DFT results

crystal, space group, case, theory, remark, highest Γ-point phonon frequency [cm-1], observed
potassium iodide, Fm-3m, at the lattice parameters of RbI, PBE+D3(BJ), without LO-TO splitting, 75, "KI (Fm-3m): highest zone-centre phonon 101 cm⁻¹ (film, far-infrared transmission)"